In31PSe32S16 in Cm; HSEsol; volume 32.7 Å³/atom
GdLaO2 in R-3m; r2SCAN meta-GGA; volume 15.9 Å³/atom
Ca2BiO6As in Cmc21; r²SCAN0; volume 14.5 Å³/atom; vs experimental value: volume = 14.75 Å³/atom (diffraction)
WTi15Pb16O48 in I4mm; r2SCAN meta-GGA; volume 13.0 Å³/atom
BaZnO2 in Cmcm; r2SCAN meta-GGA; volume 15.5 Å³/atom; vs experimental value: BaZnO2 (P3121): volume = 16.84 Å³/atom (diffraction)
Cr3Mo13 in Amm2; r2SCAN meta-GGA; volume 15.1 Å³/atom
VTa31Li32O64 in P-6m2; r2SCAN meta-GGA; volume 9.4 Å³/atom
rhombohedral bismuth; r²SCAN+rVV10; volume 35.5 Å³/atom; vs experimental value: volume = 35.39 Å³/atom (diffraction)
SnAu2ZnTeS3 in Cm; r²SCAN+rVV10; volume 24.3 Å³/atom
Rh31Mg in Pm-3m; r2SCAN meta-GGA; volume 13.8 Å³/atom
NbZrN2 in P4/mmm; r2SCAN meta-GGA; volume 11.4 Å³/atom
Ca5Si2N6 in C2/c; r²SCAN+rVV10; volume 14.0 Å³/atom; vs experimental value: Ca5Si2N6 (C2/m): volume = 14.34 Å³/atom (293 K, diffraction)
In15ScPb8O40 in Cm; r2SCAN meta-GGA; volume 14.9 Å³/atom
BiPd2Tb5 in I4/mcm; r2SCAN meta-GGA; volume 26.2 Å³/atom
W3V8Ti in P3m1; r2SCAN meta-GGA; volume 14.2 Å³/atom
Ga4Mg7 in P-6m2; r2SCAN meta-GGA; volume 20.0 Å³/atom
Sr2FeNbO6 in I4/m; r²SCAN+U; volume 12.5 Å³/atom
NaAsF6 (sodium hexafluoroarsenate) in R-3; r²SCAN+rVV10; volume 12.7 Å³/atom
Nb2Ti3Co3Li4O16 in Cm; r2SCAN meta-GGA; volume 10.5 Å³/atom
matsubaraite (Ti5Sr4Si4O22) in C2/m; r2SCAN meta-GGA; volume 12.2 Å³/atom; vs experimental value: volume = 12.09 Å³/atom (diffraction)
Ti3Y2O9 in Pmc21; r2SCAN meta-GGA; volume 11.7 Å³/atom
full-Heusler VRu2Ge; r2SCAN meta-GGA; volume 13.4 Å³/atom
C6H4B2O4 in Pbca; r²SCAN+rVV10; volume 9.9 Å³/atom; vs experimental value: volume = 10.49 Å³/atom (150 K, diffraction)
Mn3Ti2Si in P63/mmc; r2SCAN meta-GGA; volume 13.5 Å³/atom